First-principles data

At the PBEsol level, the (1 1 0) surface of CTiV [I41md] (film 8.5 angstroms in thickness) shows a workfunction of 4.17 eV.
At the LDA level, the (001) surface of ZrP2O7 [Pnnm] (8.2 Å film) shows an electron affinity (EA) of 5.80 eV.
According to r2SCAN+D3(BJ)-ATM, Sc2Se3 [P21/m] has a mh* (harmonic average over directions) of 0.499 m_e.
According to HSE06, Rb2NiCl5 [I4mm] has a computed width of the largest electronic gap close to EF of 1.746 eV, a computed HOMO-LUMO energy gap ΔEHL of 1.746 eV and a largest single-site spin moment (m_max) of 0.965 μ_B.
At the HSE06 level, a copper-on-iridium substitution (CuIr) in Ge3IrLa2 [P6/mmm] (site fraction 1/4) shows a density of states N(E) averaged over approximately EF ± 0.4 eV of 0.355 states/eV per atom.
At the HSE06 level, a neutral Te interstitial in MgZn7Se2Te6 [P1] (32-atom cell) shows a computed width of the largest electronic gap close to EF of 2.027 eV and a computed HOMO-LUMO energy gap ΔEHL of 2.027 eV.
At the MS-PBEl level, the (1 0 0) surface of GeSi [C2] (H-terminated 7.9 Å slab) shows an ionization potential (IP) of 5.14 eV.
According to r2SCAN, Co21Ni2Pt [Immm] has a formation energy per atom of -0.02 eV per atom.
According to PBEsol, AlSb (aluminium antimonide) has a computed width of the largest electronic gap close to EF of 1.135 eV and a computed HOMO-LUMO energy gap ΔEHL of 1.135 eV. When AlSb (F-43m) is measured, the band gap is 1.6 eV.
According to r2SCAN+rVV10, a nitrogen-on-oxygen substitution (NO) (site 1 of 3) in Mn3O8Te [C2/m] (with 6.25% nitrogen) (remark: not the ground state) has an a of 9.250 Å, a unit-cell parameter b of 5.872 Å, a cell parameter along the c axis of 4.627 Å, a mean distance between the dopant and its 3 nearest neighbours of 1.915 Å and a per-atom volume change ΔV/V0 of 0.831 %.
According to r2SCAN, a neutral N vacancy (site 5 of 7) in ScGa3Al3N7 [Cm] (42-atom cell) has a net spin magnetisation per cell of 1 μ_B and a largest single-site spin moment (m_max) of 0.104 μ_B.
According to PBEsol, Au4CrPd4 [I4/mmm] (remark: not the ground state) has a formation energy per atom of -0.07 eV per atom.
At the r2SCAN+rVV10+SOC level, a gallium-on-silicon substitution (GaSi) in Au2BaSe4Si [I222] (site fraction 1/4) (remark: doubtful: it includes the strain energy of another functional's geometry) shows a substitutional energy of -0.25 eV.
At the PBEsol level, Cl8KRb3 [P1] shows a mean bond length at the Rb site for 7-fold coordination of 3.290 Å.
At the HSE06 level, the (0 1 0) surface of Ge4HfSc [Amm2] (film 5.7 angstroms in thickness) (remark: doubtful: it includes the strain energy of another functional's geometry) shows a γ_surf of 1.76 J/m2.
At the PBEsol level, BaGeMg [P4/nmm] shows an elastic stiffness c33 of 56.22 GPa, an elastic stiffness c44 of 18.89 GPa, a Hill-averaged Poisson ratio of 0.222, an aggregate compressional wave velocity VP of 3.818 km s⁻¹, a transverse elastic wave velocity in the polycrystal of 2.283 km s⁻¹ and a θD^el of 248.4 K.
According to HISS, the (11-20) surface of CuLa2Si [R3m] (film 4.2 angstroms in thickness) has a workfunction of 2.74 eV.
At the MACE-MPA-0 (machine-learned potential) level, Ca2Pb2STe3 [I4/mmm] shows an atomic volume of 32.4 Å^3/atom.
According to HSE06, the neutral hydrogen interstitial (H_i) in Rh2RuTa [P4/mmm] (32 atoms/cell) has a density of states N(E) averaged over approximately EF ± 0.4 eV of 0.447 states/eV per atom.
According to PBEsol, Co3Ir2Pt [P4/mmm] has a total magnetic moment per atom of 0.59 μB per atom.
According to PBEsol, a tellurium-on-nickel substitution (TeNi) in rhombohedral LaNiO3 (with 7.14% tellurium) has a density of states N(E) averaged over approximately EF ± 0.4 eV of 0.352 states/eV per atom, a net spin magnetisation per cell of 0.001 μ_B and a largest single-site spin moment (m_max) of 0.000 μ_B.
At the MS0 level, a slab cut parallel to the (110) plane of NRhZr3 (about 9 Å thick, orientation given in the ordered crystal's axes, with hafnium in place of the outermost zirconium) shows a workfunction of 3.37 eV.
According to PBEsol, a neutral In vacancy (next to 6 In and 6 Sn) in In7Sn2 [P-31m] (27-atom cell) has an average outward breathing displacement of the defect's nearest neighbours of -0.051 Å and a maximum displacement of a host atom from its unrelaxed position of 0.055 Å.
According to HSE06, a lutetium-on-bismuth substitution (LuBi) in rhombohedral Ba2BiO6Ta (site fraction 1/4) has a computed width of the largest electronic gap close to EF of 3.689 eV and a computed HOMO-LUMO energy gap ΔEHL of 3.689 eV. When Ba2BiO6Ta (R-3) is measured, the band gap is 3.2 eV (film, 40 nm, optical absorption).
At the r2SCAN+SOC level, the (0 1 0) surface of Mo5NbTi [Fmm2] (film 11.2 angstroms in thickness) shows a workfunction of 4.55 eV.
At the r2SCAN level, BaAu2GaSi [P4/nmm] shows an atomic volume of 21.9 Å^3/atom.
According to SOGGA, CaHSbZn [R-3m] has a computed width of the largest electronic gap close to EF of 0.368 eV and a computed HOMO-LUMO energy gap ΔEHL of 0.368 eV.
According to MACE-MPA-0+D3(BJ) (machine-learned potential), Li2AgAsS4 [I-42m] has a lowest Γ-point phonon frequency excluding acoustic modes (imaginary reported as negative) of 48.41 1/cm.
According to BEEF-vdW, Co4In3Ru [P4/mmm] has a density of states N(E) averaged over approximately EF ± 0.4 eV of 0.873 states/eV per atom, a DOS spin polarization near EF of -23.08 % and a largest single-site spin moment (m_max) of 1.495 μ_B.
At the HSE06 level, the (0 1 0) surface of LiO3 (lithium ozonide) [Imm2] (film 5.0 angstroms in thickness) (remark: doubtful: it includes the strain energy of another functional's geometry) shows a γ_surf of 0.35 J/m2.
At the BEEF-vdW level, Co substituting for Mn in MnAu5Al [P4/mmm] (1 in 4) shows a density of states N(E) averaged over approximately EF ± 0.4 eV of 0.457 states/eV per atom, a DOS spin polarization near EF of 15.61 %, a net spin magnetisation per cell of 2.566 μ_B and a largest single-site spin moment (m_max) of 4.192 μ_B.
According to PBEsol, the (100) surface of LuBiO3 [Pnma] (12.2 Å film) has a γ_surf of 0.91 J/m2.